Compound & Space group & Case & Method & Remark & Result & expt. \\
\hline
Ti4WMn5 & P4/mmm & - & PBEsol+DMFT & - & maximum dynamically screened moment of a d shell in the paramagnetic state 0.526 μ_B; max. instantaneous d moment 1.996 μ_B; quasiparticle mass renormalisation 1.392 & - \\
tin dioxide & I$\bar{4}$2d & - & r2SCAN meta-GGA & - & cell volume per atom 22 Å^3/atom & SnO2 (P42/mnm): volume = 11.91 Å³/atom (diffraction) \\
C5CuN6ORu & I4mm & - & LAK & - & largest local spin magnetic moment μ$_{spin}$ 0.737 μ_B & - \\
Hg$_4$PbSe$_4$Te & Imm2 & - & optPBE-vdW & - & cell volume per atom 34 Å^3/atom & - \\
2H-strontium nickelate & - & at 3 GPa & G0W0+BSE & doubtful: the differences between the cells may be largely numerical noise or rounding & lowest dipole-allowed exciton energy 3.474 eV; E$_{onset}$ (α = 10 μm⁻¹) 3.268 eV & - \\
HfTiVS$_6$ & P3m1 & - & r²SCAN+D3(BJ) & - & ΔE$_f$ -1.5 eV per atom & - \\
Pt$_3$CuNi$_4$ & Pmm2 & - & AM05 & - & density of states within about 0.2 eV of the Fermi energy 1.428 states/eV per atom; spin polarization near E$_F$ -59.70 %; largest local spin magnetic moment μ$_{spin}$ 0.715 μ_B & - \\
InAlPAs & P3m1 & - & SevenNet-l3i5 (machine-learned potential) & - & elastic stiffness constant C$_{44}$ 27.65 GPa; ν$_{VRH}$ 0.279; theoretical Vickers hardness (H$_v$, empirical model) 4.870 GPa; longitudinal sound velocity v$_l$ (polycrystalline) 5.067 km s⁻¹; polycrystalline transverse sound velocity 2.806 km s⁻¹; Debye temperature from elastic wave velocities 317.9 K & - \\
Ba$_3$ZrTi$_2$O$_9$ & P$\bar{3}$m1 & - & DFT (PBEsol) & - & ΔE$_f$ -3.3 eV per atom & - \\
Ta$_9$Ir & C2/m & - & vdW-DF-C09 & doubtful: it includes the strain energy of another functional's geometry & ΔE$_f$ -0.2 eV per atom & - \\
MoWN$_4$ & P$\bar{6}$m2 & - & vdW-DF-C09 & - & calculated direct gap E$_g$,dir 1.020 eV & - \\
CaPd$_6$Bi & Cmmm & - & DFT (PBEsol) & - & a 5.736 Å; b-axis lattice constant 17.26 Å; cell parameter along the c axis 8.051 Å; D$_{calc}$ 11.10 g/cm^3; ⟨d$_{NN}$⟩ 2.836 Å & - \\
Pd$_8$Sn$_3$ & C2/m & - & r2SCAN meta-GGA & - & distance from palladium to the closest atom in its first coordination shell 2.714 Å; maximum first-shell bond length around palladium 3.011 Å & - \\
Ti$_2$WAl$_2$ & C2/m & at 10 GPa & PET-OMat-S (machine-learned potential) & - & cell volume per atom 15 Å^3/atom & - \\
V$_{12}$GeAs$_3$ & Fm$\bar{3}$ & - & PBEsol+DMFT & - & maximum dynamically screened moment of a d shell in the paramagnetic state 0.168 μ_B; max. instantaneous d moment 1.865 μ_B; quasiparticle mass renormalisation 1.275 & - \\
BaCuBiS$_3$ & P2$_1$/m & uniaxially strained by +0.75% along [010] & r2SCAN meta-GGA & - & a 8.680 Å; b-axis lattice constant 4.086 Å; cell parameter along the c axis 8.868 Å; D$_{calc}$ 5.516 g/cm^3; ⟨d$_{NN}$⟩ 2.647 Å; distance from sulfur to the closest atom in its first coordination shell 2.360 Å & - \\